* κ-alumina, -2.4% equibiaxial strain in (010): r²SCAN longest distance from Al to its first shell of neighbours 2.239 Å, strain normal to the (010) plane 2.046 %
* h-boron nitride, -0.8% strain applied along the [11-20] axis: rev-vdW-DF2 (remark: without LO-TO splitting) highest zone-center phonon frequency 1368 cm-1; vs experimental value: unstrained BN (hexagonal, AA' stacking, P63/mmc): highest zone-centre phonon = 1366 cm⁻¹ (Raman spectroscopy)
* Ga3AlP4 (Amm2), +2% equibiaxial strain in (001): PBEsol+D3 hole mass (harmonic mean over directions) 0.215 m_e
* CdZnO2 (R3m), -1.5% biaxial strain in the (10-10) plane: PBE lattice constant c 16.91 Å, density 6.091 g/cm³, mean distance to the nearest neighbour 2.032 Å, shortest distance from Zn to its first shell of neighbours 1.953 Å, longest distance from Zn to its first shell of neighbours 2.069 Å, strain normal to the (10-10) plane 1.859 %
* BaSr3VO6 (R-3c): r²SCAN net magnetic moment 0.1 μB/atom
* wurtzite GaP (P63mc): PET-MAD-S 1.6 (machine-learned potential) shear modulus (Hill average) 50.42 GPa, Young's modulus (Hill average) 124.9 GPa, elastic constant C11 152.9 GPa, elastic constant C12 51.06 GPa, elastic constant C13 32.46 GPa, elastic constant C33 179.2 GPa; vs experimental value: GaP (F-43m): shear modulus = 55.3 GPa (isotropic average of measured elastic constants), Young's modulus = 140 GPa
* Hf3Se4Te2 (P-3m1): SCAN (remark: doubtful: it includes the strain energy of another functional's geometry) formation energy -1.3 eV/atom
* NaLiSe2 (P3m1): PBE+D3(BJ)-ATM hole mass (harmonic mean over directions) 0.929 m_e